ordered GeSe0.5Te0.5 [P4/mmm, No. 123], 1 GPa by LDA -> volume 23.0 Å³ per atom
cubic PbZrO3, 12 GPa by CHGNet 0.3.0 (machine-learned potential) -> volume 14.0 Å³ per atom; vs measured: PbZrO3 (Pbam) at ambient pressure: volume 14.27 Å³/atom (100 K, diffraction)